Crystal, Space group, System, measured, Functional, Result
NiSi, "Pmmn, No. 59", biaxially strained by -2.4% in the (100) plane, -, PET-MAD-S 1.6 (machine-learned potential), wavenumber of the lowest-lying optical phonon at the Brillouin zone centre (negative if imaginary) 189.2 cm^-1
ZrCr₄N₅, "R3̄m, No. 166", -, -, MACE-MPA-0 (machine-learned potential), enthalpy of formation -0.64 eV per atom
ordered Mg₀.₅Zn₀.₅CuO₂, "Pm, No. 6", -, -, MACE-MPA-0 (machine-learned potential), isotropic shear modulus μ (Hill approximation) 26.36 GPa; Hill-averaged Young's modulus 73.83 GPa; ν_VRH 0.400; longitudinal wave velocity of the polycrystalline aggregate 5.714 km/s; transverse wave speed cT in a polycrystalline solid 2.331 km/s; Debye temperature derived from elastic moduli 343.0 K
hcp Al, "P6₃/mmc, No. 194", biaxially strained by +1% in the (0001) plane, -, rVV10, DOS within ~0.2 eV of EF 0.428 states/eV per atom; ⟨vF⟩ 14.80 10⁵ m/s; strain energy 1.643 meV per atom; average in-plane stress (tensile positive) 1.401 GPa
HfWN2, P-3m1, +0.5% biaxial strain in the (10-10) plane, -, GGA-PBEsol, DOS within ~0.2 eV of EF 0.211 states/eV per atom; ⟨vF⟩ 4.292 10⁵ m/s; strain energy 1.036 meV per atom; average in-plane stress (tensile positive) 3.269 GPa
SiO2, P6222, +3% biaxial strain in the (0001) plane, "unstrained SiO2 (P42/mnm): optical gap = 8.75 eV (single crystal, 290 K, optical absorption threshold)", r²SCAN, theoretical min. direct gap 6.355 eV
rhombohedral GeTe, -, biaxially strained by +1.5% in the (0001) plane, "GeTe (R3m): hole mass = 0.3 m_e (2e+20 carriers per cm³, density-of-states)", revPBE, directionally averaged hole effective mass (harmonic mean) 0.261 mₑ; strain energy 3.375 meV per atom; average in-plane stress (tensile positive) 1.168 GPa
InTe, -, "two-dimensional (2D) nanosheet, constrained to the InSe lattice", -, HSE06@PBE, electron affinity χ 3.21 eV